{"compound": "tetragonal hafnium nickel silicide HfNi2Si2", "space_group": "I4/mmm, No. 139", "system": "(112) face, no spin", "method": "r²SCAN", "work function [eV]": 4.69}
{"compound": "orthorhombic barium bismuth oxide Ba3Bi2O", "space_group": "Pbam, No. 55", "method": "HSE06", "calculated least direct gap [eV]": 0.72}
{"compound": "tetragonal intermetallic Cu7Ag3", "space_group": "P4/mmm, No. 123", "system": "neutral Cu vacancy (V_Cu), Cu-rich", "method": "r²SCAN", "formation energy [eV]": 0.69}
{"compound": "orthorhombic Sr2SiS4", "space_group": "Pnma, No. 62", "experimental value": "Sr2SiS4 (monoclinic, P21/m): density 3.18 g/cm³ (direct density measurement)", "method": "r2SCAN+rVV10", "density [g/cm³]": 3.30, "energy above competing phases [meV/atom]": 42, "cohesive energy [eV/atom]": 4.80}
{"compound": "monoclinic magnesium mercury telluride MgHg2Te3", "space_group": "Cc, No. 9", "system": "F in an interstitial position (F_i)", "method": "a hydrogen-like model (on r2SCAN+rVV10's band mass)", "remark": "a hydrogen-like estimate", "defect's acceptor level, above the valence-band top [eV]": 0.03, "defect's deepest level, from the nearer band edge [eV]": 0.03}
{"compound": "C15 ZrMo2", "space_group": "Fd-3m, No. 227", "system": "(210) face", "method": "r²SCAN", "surface energy [J/m²]": 2.85}
{"compound": "monoclinic intermetallic CaAu6", "space_group": "C2/c, No. 15", "system": "(201) face", "method": "r²SCAN", "surface energy [J/m²]": 0.97}
{"compound": "monoclinic lutetium gallium niobium oxide LuGa3Nb12O36", "space_group": "Cm, No. 8", "method": "r2SCANh", "calculated band gap [eV]": 3.97}
{"compound": "orthorhombic CoTe2O5", "space_group": "Pbcn, No. 60", "method": "r2SCAN+U", "density [g/cm³]": 5.57, "energy above competing phases [meV/atom]": 25}
{"compound": "tetragonal intermetallic Ta3In", "space_group": "P4/mmm, No. 123", "method": "r²SCAN", "formation energy [eV per atom]": 0.00}
{"compound": "Sc3Zr2N5", "space_group": "Immm", "method": "r²SCAN", "volume [Å³ per atom]": 11.6}
{"compound": "monoclinic Ga2AlAsSe3", "space_group": "Cm, No. 8", "method": "HSE06", "calculated least direct gap [eV]": 1.78, "calculated band gap with spin-orbit coupling [eV]": 1.60}
{"compound": "LiPbI3", "space_group": "R-3", "method": "r2SCAN+rVV10", "volume [Å³ per atom]": 37.0}
{"compound": "monoclinic ordered CuGaTe1.5Se0.5", "space_group": "C2, No. 5", "system": "(11-1) face", "method": "HSE06, as a correction to r2SCAN+rVV10", "ionisation energy by HSE06 [eV]": 5.25, "electron affinity by HSE06 at the most stable face [eV]": 3.92}
{"compound": "ThCoBC", "space_group": "P4/nmm", "system": "(001) surface, no spin", "method": "r²SCAN", "surface energy [J/m²]": 1.47}
{"compound": "monoclinic CaSeO3", "space_group": "P2_1/c, No. 14", "method": "r²SCAN", "bulk modulus [GPa]": 62}
{"compound": "monoclinic bismuth telluride Bi2Te3", "space_group": "C2/m, No. 12", "experimental value": "Bi2Te3 (R-3m): volume 33.87 Å³/atom (diffraction)", "method": "r2SCAN+rVV10", "volume [Å³ per atom]": 34.8}
{"compound": "orthorhombic magnesium boride MgB7", "space_group": "Imma, No. 74", "system": "Al in an interstitial position (Al_i)", "method": "r2SCAN, against HSE06's band edges", "defect's deepest level, from the nearer band edge [eV]": 0.79}
{"compound": "tetragonal ordered Mg0.5Zn0.5S", "space_group": "P-4m2, No. 115", "method": "HSE06", "calculated band gap [eV]": 3.86}
{"compound": "hexagonal Sc5Ge3N", "space_group": "P6_3/mcm, No. 193", "system": "(11-22) face", "method": "r²SCAN", "surface energy [J/m²]": 1.35}
{"compound": "cubic intermetallic V2TcRu", "space_group": "Fm-3m, No. 225", "system": "(311) face", "method": "r²SCAN", "surface energy [J/m²]": 3.11}
{"compound": "tetragonal copper cadmium oxide Cu2CdO4", "space_group": "I4_1/a, No. 88", "method": "r2SCAN+U", "calculated least direct gap [eV]": 0.60}
{"compound": "trigonal thallium iron molybdenum oxide TlFeMo2O8", "space_group": "P-3, No. 147", "method": "r2SCAN+U+rVV10", "volume [Å³ per atom]": 15.8}
{"compound": "hexagonal niobium telluride Nb3Te4", "space_group": "P6_3/m, No. 176", "experimental value": "volume 25.69 Å³/atom (diffraction)", "method": "GGA-PBEsol", "volume [Å³ per atom]": 25.3}
{"compound": "cubic Ba2LuSbO6", "space_group": "Fm-3m, No. 225", "method": "HSE06", "calculated least direct gap [eV]": 5.50, "calculated band gap with spin-orbit coupling [eV]": 5.50, "density [g/cm³]": 7.59, "energy above competing phases [meV/atom]": -101}
{"compound": "In7AlSb8", "space_group": "F-43m", "system": "interstitial N", "method": "r2SCAN+rVV10, against HSE06's band edges", "defect's acceptor level, above the valence-band top [eV]": 0.38, "defect's deepest level, from the nearer band edge [eV]": 0.21}
{"compound": "orthorhombic lanthanum gallium oxide La4Ga6O15", "space_group": "Ima2, No. 46", "method": "r²SCAN", "density [g/cm³]": 5.94, "energy above competing phases [meV/atom]": 12, "cohesive energy [eV/atom]": 5.79}
{"compound": "monoclinic calcium tin chloride CaSnCl4", "space_group": "C2/m, No. 12", "system": "(100) face", "method": "r2SCAN+rVV10", "semilocal electron affinity [eV]": 3.65, "semilocal ionisation energy [eV]": 6.80}
{"compound": "Ni3B", "space_group": "Pnma", "system": "interstitial P", "method": "r²SCAN", "remark": "with one B atom pushed out of its site", "volume that one added P atom takes up [Å³]": 14.1}
{"compound": "monoclinic Cu6Zn3Sn3Se4S8", "space_group": "Cm, No. 8", "system": "neutral Se vacancy (V_Se), Se-rich", "method": "HSE06", "formation energy [eV]": 1.68}
{"compound": "trigonal scandium indium oxide Sc4In2O9", "space_group": "P-3c1, No. 165", "method": "r²SCAN", "formation energy [eV per atom]": -3.14}
{"compound": "BaPtAl6", "space_group": "P4/mmm", "method": "r²SCAN", "shear modulus [GPa]": 50, "Young's modulus [GPa]": 124}